{"compound": "ReSeTe", "space_group": "P-3m1", "method": "PBE+D3(BJ)", "elastic stiffness constant C33 [GPa]": 65.94, "elastic stiffness constant C44 [GPa]": 15.37, "Hill-averaged Poisson ratio": 0.283}
{"compound": "GeSiO₄", "space_group": "#65", "system": "-1.5% biaxial strain in the (001) plane", "method": "rigid-ion Morse (force field)", "E_strain [meV per atom]": 6.277, "average in-plane stress (tensile positive) [GPa]": -7.812}
{"compound": "V₂WC₃", "space_group": "#139", "method": "MACE-MPA-0 (machine-learned potential)", "elastic stiffness constant C44 [GPa]": 108.6}
{"compound": "CdSiMoO₆", "space_group": "#149", "method": "GW (G0W0@PBE)", "calculated band gap [eV]": 3.2}
{"compound": "La2TiRuO6", "space_group": "P4/mmm", "method": "LDA", "N(E) within ~0.2 eV of EF [states/eV per atom]": 0.267}
{"compound": "Mg₄P₂Se", "space_group": "#123", "method": "PBEsol", "calculated band gap [eV]": 0.0}
{"compound": "Fe₂CoNi", "space_group": "#65", "method": "EAM (force field)", "remark": "without LO-TO splitting", "highest-frequency Γ mode without LO–TO splitting [cm^-1]": 297}
{"compound": "La3NbO7", "space_group": "Cmcm", "system": "+2.4% uniaxial strain along [100]", "method": "r2SCAN", "remark": "doubtful", "electron effective mass [m_e]": 1.60}
{"compound": "HfTiTe₄", "space_group": "#164", "method": "LDA (VWN)", "calculated band gap [eV]": 0.0}
{"compound": "AlTaO4", "space_group": "Pbcn", "system": "-2% uniaxial strain along [010]", "method": "PBE", "remark": "doubtful", "electron effective mass [m_e]": 1.11}
{"compound": "PtPdF₈", "space_group": "#5", "system": "+1% uniaxial strain along [100]", "method": "PBE", "cell parameter a [Å]": 9.584, "b-axis lattice constant [Å]": 6.030, "length of lattice vector c [Å]": 6.719, "mass per unit volume [g/cc]": 5.517, "⟨dNN⟩ [Å]": 1.929, "d_min(Pt–first shell) [Å]": 1.891}
{"compound": "NaInW₂O₈", "space_group": "#3", "method": "PET-OMAD-S+D3(BJ) (machine-learned potential)", "volume [Å³/atom]": 12, "experiment": "NaInW2O8 (P2/c): volume 12.27 Å³/atom (diffraction)"}